At the HSEsol level, MoRu2Ni (P-6m2) (at 3 GPa) shows a calculated band gap of 0.0 eV.

According to DFT-PBEsol, BaCaSb (P4/nmm) (remark: doubtful) has a resistivity from phonons at 300 K (in the basal plane) of 425.7 μΩ cm, a resistivity from phonons at 300 K (along c) of 126.1 μΩ cm, an electron-phonon coupling constant λ of 3.618 and an electrons' mean free path at 300 K of 1.354 nm.

According to r2SCAN+rVV10, FeNi2Te4 (No. 12) has a volume of 20 Å³/atom.

According to hybrid DFT (HSE06), MnF3 (No. 167) (on the lattice of CoF3) has a calculated band gap of 0.0 eV.

According to PET-OMat-S (machine-learned potential), Ga2S2Te (No. 9) has a volume of 27 Å³/atom.

At the DFT (r2SCAN) level, MgRuGa (Pmmm) shows a volume of 18 Å³/atom.

According to PBEsol+DMFT, Ta2W2Ru (Fmmm) has a largest lasting moment of a d shell in the paramagnet of 0.131 μB, a largest instantaneous moment of a d shell of 1.510 μB and a mass enhancement of the quasiparticles of 1.070.

At the AM05 level, Cs2KCo3Se6 (C2/m) (+2.4% biaxial strain in the (100) plane) shows a calculated smallest direct gap of 0.493 eV.

At the DFT-PBEsol level, SrFe2Sb2 (P-3m1) (on the lattice of SrMn2Sb2) (remark: without LO-TO splitting) shows a highest zone-center phonon of 255 cm-1.

According to DFT (LDA), InGa2P3 (No. 156) (-0.8% biaxial strain in the (0001) plane) has an energy relative to the unstrained cell of 1.557 meV/atom and a mean in-plane stress, positive in tension of -1.449 GPa.

According to PET-OMat-S (machine-learned potential), YVB4 (No. 191) has an elastic constant C44 of 210.6 GPa, a Poisson's ratio (Hill average) of 0.121, a longitudinal speed of sound in a polycrystal of 9.380 km/s, a transverse speed of sound in a polycrystal of 6.160 km/s and an elastic Debye temperature of 941.8 K.

At the DFT (r2SCAN) level, α-CaF2 (+1% uniaxial strain along [110]) shows a volume of 13 Å³/atom. In the lab, unstrained CaF2 (Fm-3m) shows a volume of 13.59 Å³/atom (diffraction).

At the GFN1-xTB (tight binding) level, HfSi3C4 (No. 160) (remark: doubtful) shows a hole mass (harmonic mean over directions) of 2.301 m_e.

According to DFT (r2SCAN), Y2Fe4Si3Ge (No. 38) has a density of states within about 0.4 eV of the Fermi level of 0.834 states/eV per atom, a shear modulus (Hill average) of 88.25 GPa, a Young's modulus (Hill average) of 220.4 GPa, a highest zone-centre vibration of the computed cell of 433.5 cm⁻¹, an energy of mixing from YFe2Ge2 and YFe2Si2 in the I4/mmm structure of 49.30 meV/atom and a Poisson's ratio (Hill average) of 0.248.

At the DFT-PBEsol level, PbGe4SSe4 (R3m) shows a lowest optical phonon at the zone centre (negative if imaginary) of 35.28 cm⁻¹.

According to DFT (r2SCAN), Li2MgHgF6 (No. 146) has a lowest optical phonon at the zone centre (negative if imaginary) of 99.53 cm⁻¹, a mean electronic relative permittivity of 2.395, a long-wavelength refractive index (mean over directions) of 1.548 and a birefringence (extraordinary less ordinary index) of -0.017.

At the PBEsol+D3(BJ) level, SrMgO2 (No. 129) (on the lattice of BaMgO2) shows a calculated band gap of 2.7 eV.

At the LAK level, Pd3Ir3GeSi2 (P-6) shows a calculated band gap of 0.0 eV.

According to PET-MAD-S 1.6 (machine-learned potential), GaB2P2Sb (No. 156) has an elastic constant C44 of 73.14 GPa, a Poisson's ratio (Hill average) of 0.202, a Vickers hardness (empirical estimate) of 12.10 GPa, a longitudinal speed of sound in a polycrystal of 6.814 km/s, a transverse speed of sound in a polycrystal of 4.162 km/s and an elastic Debye temperature of 538.0 K.

According to HSE06+D3(BJ), ZnBiI (No. 63) (-0.8% uniaxial strain along [001]) has a calculated smallest direct gap of 0.616 eV.

According to Tersoff (force field), Si3C (No. 156) has a volume of 14 Å³/atom.

According to BLYP, HfZr2Pd (No. 123) has a calculated band gap of 0.0 eV.

According to DFT-PBEsol, Hf2Ti2O (No. 164) (on the lattice of Hf2Zr2O) has a density of states within about 0.2 eV of the Fermi level of 0.953 states/eV per atom.

At the DFT (r2SCAN) level, Ti6PdAg (Pm-3) shows a formation energy of -0.2 eV/atom.